Q: What does DFT (PBE) give for TaW$_4$Ti$_3$ intermetallic in Cmmm?
A: The formation energy from the elements is 0.00 eV per atom.

Task: estimate the DFT (PBEsol) result for KLaTi2O6 in I-42m (+2% uniaxial strain along [001], other dimensions held).
Answer: nearest-neighbor distance averaged over all atoms 2.093 Å, minimum first-shell distance around O 1.959 Å and maximum first-shell O–neighbour separation r$_{max}$ 2.002 Å

Q: What does r2SCAN meta-GGA give for VNbO$_4$ (vanadium niobium oxide) in P2$_1$ (ferromagnetic (001) sheets with alternating magnetization)?
A: The maximum local spin moment is 1.694 μ_B.

Task: estimate the MACE-MPA-0 (machine-learned potential) result for Ta$_3$Nb$_3$C$_2$P$_4$ in P$\bar{3}$m1 (remark: without LO-TO splitting).
Answer: highest Γ-point phonon frequency 535 1/cm

Q: What does WC give for PtAgCuCo intermetallic in Pmmm?
A: The net magnetic moment μ is 0.54 Bohr magnetons per atom.

Task: estimate the DFT (PBEsol) result for polar orthorhombic ZrO$_2$ (ε$_{biax}$ = +2% in the (100) plane, all other strains zero).
Answer: nearest-neighbor distance averaged over all atoms 2.088 Å, minimum first-shell distance around O 2.060 Å and maximum first-shell O–neighbour separation r$_{max}$ 2.298 Å

Q: What does PET-OMAD-S (machine-learned potential) give for Ti$_4$CoAlN$_2$ (titanium cobalt aluminum nitride) in P$\bar{6}$m2 (under 3 GPa pressure)?
A: The average volume per atom is 11.8 Å³/atom.

Task: estimate the DFT (PBEsol) result for hcp Pd in P63/mmc.
Answer: average volume per atom 14.7 Å³/atom
Measurements on Pd (Fm-3m) find a volume of 14.71 Å³/atom (diffraction).

Q: What does DFT (PBE) give for HfZrTi$_2$O$_8$ (hafnium zirconium titanium oxide) in Pmmm (-2% equibiaxial strain in (001))?
A: The average volume per atom is 11.5 Å³/atom.

Q: What does r2SCAN meta-GGA give for CsLiCdF4 in P4/mmm?
A: The volumetric mass density is 3.956 g/cc, the nearest-neighbor distance averaged over all atoms is 2.342 Å, the lattice parameter along the a axis is 4.327 Å, the c-axis length is 7.358 Å and the average Cd-site bond length (6 nearest neighbors) is 2.163 Å.

Task: estimate the PBE+U result for Cr$_3$MnP$_4$O$_{16}$ in Pm.
Answer: net magnetic moment μ 0.54 Bohr magnetons per atom

Task: estimate the HSEsol result for NaYbTe$_2$ (sodium ytterbium telluride) in R$\bar{3}$m (remark: 4f levels left out).
Answer: calculated band gap E$_g$ 1.91 eV

Task: estimate the DFT-LDA result for Sn$_2$Zn$_2$Se$_3$Te in P4/mmm.
Answer: average volume per atom 22.9 Å³/atom

Q: What does PBE+D3(BJ) give for InCuP2O6 in C2?
A: The lattice parameter along the a axis is 5.185 Å, the unit-cell parameter b is 8.961 Å, the c-axis length is 5.583 Å, the volumetric mass density is 4.426 g/cc, the nearest-neighbor distance averaged over all atoms is 1.671 Å and the interaxial angle β in the conventional cell is 103.4 °.

Task: estimate the DFT (PBEsol) result for ordered Ga$_{0.5}$Al$_{0.5}$As in P3m1 (+0.75% equibiaxial strain in (0001)).
Answer: CBM effective mass 0.07 mₑ

Task: estimate the PBE+U result for Tl$_2$Co$_2$Si$_2$O$_7$ in Ama2.
Answer: net magnetic moment μ 0.00 Bohr magnetons per atom

Task: estimate the HSE06 hybrid DFT result for PbTiO$_3$ (lead titanium oxide) in Amm2.
Answer: calculated band gap E$_g$ 3.04 eV

Q: What does DFT (PBE) give for ordered Al$_{0.4}$Ga$_{0.6}$P in R3m (remark: doubtful: it includes the strain energy of another functional's geometry)?
A: The formation energy from the elements is -0.55 eV per atom.

Q: What does r2SCAN meta-GGA give for MgZnW2O8 in P2?
A: The directional harmonic mean hole mass ⟨1/m$_h$*⟩⁻¹ is 2.368 mₑ.

Task: estimate the DFT (PBEsol) result for Ge3Si in R3m.
Answer: calculated smallest direct gap 0.423 eV

Q: What does DFT (PBE) give for Sr$_2$CaCl$_6$ (strontium calcium chloride) in I4/mmm (remark: without LO-TO splitting)?
A: The highest Γ-point phonon frequency is 269 1/cm.

Task: estimate the DFT-LDA result for MgBrI in P3m1 (uniaxial strain ε = -1.6% along [11$\bar{2}$0]).
Answer: energy relative to the unstrained structure 1.306 meV per atom and tension-positive uniaxial stress -0.872 GPa

Q: What does DFT (PBE) give for TaWO$_5$ (tantalum tungsten oxide) in Pmma (fixed RuWO$_5$ cell)?
A: The D(E) averaged from about 0.4 eV below to about 0.4 eV above E$_F$ is 0.262 states/eV per atom.

Q: What does DFT (PBE) give for ordered Hf$_{0.4}$Zr$_{0.6}$O$_2$ in I4/mmm (-1.5% equibiaxial strain in (001))?
A: The average volume per atom is 10.8 Å³/atom.

Q: What does DFT (PBEsol) give for ordered In$_{0.5}$Al$_{0.5}$As in P$\bar{3}$m1 (remark: without LO-TO splitting)?
A: The highest Γ-point phonon frequency is 251 1/cm.

Q: What does GFN1-xTB (tight binding) give for GaAl$_2$P$_3$ (gallium aluminum phosphide) in C222 (-3% equibiaxial strain in (010))?
A: The average volume per atom is 21.0 Å³/atom.

Task: estimate the PET-OMat-S+D3(BJ) (machine-learned potential) result for La$_3$NbO$_7$ (lanthanum niobium oxide) in Cmcm (+3% equibiaxial strain in (001)).
Answer: average volume per atom 15.6 Å³/atom
In experiments on unstrained La3NbO7 (Cmcm), the volume is 15.01 Å³/atom (diffraction).

Task: estimate the DFT-LDA result for sphalerite (ZnS) (uniaxially strained by +2% along [111], zero transverse strain) (remark: doubtful).
Answer: tension-positive uniaxial stress 2.914 GPa

Q: What does DFT (PBEsol) give for Li$_2$CdSiSe$_4$ in I$\bar{4}$ (ε$_{biax}$ = +2.4% in the (001) plane, all other strains zero)?
A: The directional harmonic mean hole mass ⟨1/m$_h$*⟩⁻¹ is 0.883 mₑ, the energy relative to the unstrained structure is 5.833 meV per atom and the mean in-plane stress (negative in compression) is 1.612 GPa.

Q: What does GFN1-xTB (tight binding) give for GeSi5N8 in Pm (-3% biaxial strain in the (001) plane)?
A: The CBM effective mass is 0.78 mₑ.

Task: estimate the PET-MAD-S 1.6+D3(BJ) (machine-learned potential) result for gamma-CuBr in F-43m (started as zinc blende).
Answer: energy difference ΔE with respect to the P63/mmc phase -45.49 meV per atom

Q: What does DFT-LDA give for WSSe in P-3m1?
A: The modulus of rigidity (Hill average) is 52.09 GPa, the Young's modulus (Voigt–Reuss–Hill average) is 124.6 GPa, the stiffness matrix element C11 is 236.5 GPa, the stiffness matrix element C12 is 50.24 GPa and the stiffness matrix element C13 is 16.26 GPa.